DFT results

Within MS1, the (010) face of Ni3Si4 in No. 12 (5.4 Å thick film) (remark: doubtful: it includes the strain energy of another functional's geometry) is found to have an E_surf of 1.92 J m⁻².

Pb3CdTeSe3 in P4mm was studied in PET-OMAD-S (machine-learned potential), where its cell volume per atom equals 28.3 Å³/atom.

Within HSE06, a neutral S vacancy (next to 1 Cu, 2 Mg and 1 Sn) in MgCuSnS4 in Imma (28-atom cell) is found to have a DOS within ~0.4 eV of EF of 0.432 states/eV per atom.

In2Al2Ga2Te5Se in Cm was studied in PET-OMAD-S+D3(BJ) (machine-learned potential), where its bulk modulus B0 equals 31 GPa.

CoNi2Cu in No. 166 was studied in HSE06 (remark: doubtful: the run may have ended in a false, metastable or unconverged electronic or spin state), where its net magnetic moment μ equals 0.88 μ_B/atom.

A neutral niobium antisite on the zirconium site (Nb_{Zr}) in ZrNbMo in No. 74 (calculated in a cell of 36 atoms) was studied in PBEsol, where its DOS within ~0.4 eV of EF equals 0.991 states/eV per atom.

Rb2NiBr5 in No. 107 was studied in r2SCAN+rVV10, where its electron effective mass m* equals 2.19 m_0.

Within HSE06, fluorine on the nitrogen site (F_{N}) in Zr4RuN2 in No. 63 (1 out of 8) is found to have a ΔE_sub of -0.20 eV.

Lead on the arsenic site (Pb_{As}) (4-fold site) in CdAs4 in No. 14 (1 out of 24) was studied in r2SCAN+SOC (remark: doubtful: it includes the strain energy of another functional's geometry), where its ΔE_sub equals 0.67 eV.

Within OFR2, Ti2VPd8 in No. 12 is found to have a calculated band gap of 0.00 eV.

Sr2PtAuN in No. 123 was studied in LAK, where its DOS within ~0.4 eV of EF equals 0.426 states/eV per atom.

F substituting for O in PNO in Cc (1 in 12) was studied in GW (G₀W₀@r2SCAN), where its calculated HOMO-LUMO gap equals 3.833 eV.

The (100) face of BaMnAs2O8 in No. 12 (8.1 Å thick film) was studied in r²SCAN (remark: not the ground state), where its calculated band gap equals 0.96 eV.

CaGeO3 in No. 148 was studied in SevenNet-l3i5+D3(BJ) (machine-learned potential), where its cell volume per atom equals 11.8 Å³/atom. Experiment gives CaGeO3 (Pnma) a volume of 10.32 Å³/atom (diffraction).

The (100) surface of SrInN in P4/nmm (3.8 Å film) was studied in vdW-DF2 (remark: doubtful: it includes the strain energy of another functional's geometry), where its E_surf equals 0.62 J m⁻².

Within PBEsol, B substituting for C in Fe3C in R-3c (1 in 8) is found to have a unit-cell edge length a of 4.567 Å, a cell length c of 12.85 Å, a ⟨dNN⟩ (dopant site, 6-fold coordination) of 1.939 Å and an atomic volume change ΔΩ/Ω0 of 0.630 %.